Ga$_6$AuCa (P4/mmm) (at 20 GPa) was studied in PET-OMat-S (machine-learned potential), where its volume equals 16.4 Å³/atom.
Within DD-PBE0, CClN (I4mm) (at 2 GPa) is found to have an onset of strong absorption (10 per μm) of 9.979 eV, a reflectance at 589 nm of 5.041 %, a refractive index at 589 nm of 1.579, an extinction coefficient at 589 nm of 0.000, a refractive index at 193 nm of 1.718 and an extinction coefficient at 193 nm of 0.000.
Within SCAN+rVV10, V6MoFe (Cmmm) is found to have a formation energy of -0.09 eV/atom.
Within SCAN+rVV10, CaF$_2$ (Fm$\bar{3}$m) (+3% biaxial strain in the (110) plane, other dimensions held) is found to have a calculated smallest direct gap of 7.741 eV. In the lab, unstrained CaF2 (Fm-3m) shows a smallest direct gap of 12.1 eV (far-UV reflectance).
Mn4CdGaC2 (P-6m2) (on the lattice of Mn4ZnGaC2) was studied in SCAN, where its density of states within about 0.2 eV of the Fermi level equals 0.347 states/eV per atom, its spin polarisation near the Fermi level equals -37.13 % and its largest spin moment on one atom equals 2.689 μB.
ZrTiFe2Ir2Si2 (P-4m2) was studied in r²SCAN, where its density equals 10.59 g/cm³, its mean distance to the nearest neighbour equals 2.567 Å, its lattice constant a equals 4.053 Å, its lattice constant c equals 6.597 Å and its mean distance from the Si site to its 8 nearest neighbours equals 2.615 Å.
Ga$_3$Se$_2$S (P3m1) was studied in rev-vdW-DF2, where its formation energy equals -0.61 eV/atom.
PtCo$_2$Fe$_4$Mn (I4/mmm) (on the lattice of MnFe4Co2Ni) was studied in HSE06, where its magnetic moment equals 2.46 μB/atom.